Calculated properties

* Ca2MgS3 [Immm]: MACE-MPA-0 (machine-learned potential) cell volume per atom 21.5 Å³ per atom
* InRh₂Zn [Fm3̄m]: MACE-MPA-0 (machine-learned potential) cell volume per atom 15.5 Å³ per atom
* Ta2Se [P4/nmm]: HSE06+D3(BJ) cell volume per atom 17.2 Å³ per atom; vs observed: volume = 18.67 Å³/atom (diffraction)
* Al₉Mo₂W [Fmmm]: HISS cell volume per atom 14.8 Å³ per atom
* Ge6SiC [P3m1], -0.75% biaxial strain in the (0001) plane: GGA-PBEsol cell volume per atom 19.4 Å³ per atom
* Al₂CuPt [I4̄m2]: SevenNet-l3i5 (machine-learned potential) cell volume per atom 14.0 Å³ per atom
* ordered CaCuSb₀.₂₅As₀.₇₅ [I4mm], at 5 gigapascals: r2SCAN+D4 cell volume per atom 18.8 Å³ per atom
* Ag₃FH₂ [Immm], at 1.5 gigapascals: GGA-PBEsol cell volume per atom 11.4 Å³ per atom
* bismuth oxyselenide (Bi₂O₂Se) [I4/mmm]: mBEEF cell volume per atom 18.6 Å³ per atom; vs observed: volume = 18.49 Å³/atom (diffraction)
* ordered LiTlS₀.₅Te₁.₅ [C2]: mBEEF cell volume per atom 31.2 Å³ per atom
* Bi₂BrLaO₄ [P4/mmm], ε_[100] = -1.6%, uniaxial: GGA-PBEsol cell volume per atom 18.0 Å³ per atom
* RbAgF2 [R-3m]: r²SCAN cell volume per atom 24.7 Å³ per atom
* NbAg2Cu [P4/mmm]: r²SCAN cell volume per atom 16.7 Å³ per atom
* AcCaGaO₄ [I4mm]: MACE-MPA-0 (machine-learned potential) cell volume per atom 13.7 Å³ per atom
* AlSb [F-43m], +1.5% biaxial strain in the (110) plane: AM05 cell volume per atom 29.9 Å³ per atom; vs observed: unstrained AlSb (F-43m): volume = 28.86 Å³/atom (diffraction)
* AsInNa₂Te₄ [P2/m]: GGA-PBEsol cell volume per atom 28.7 Å³ per atom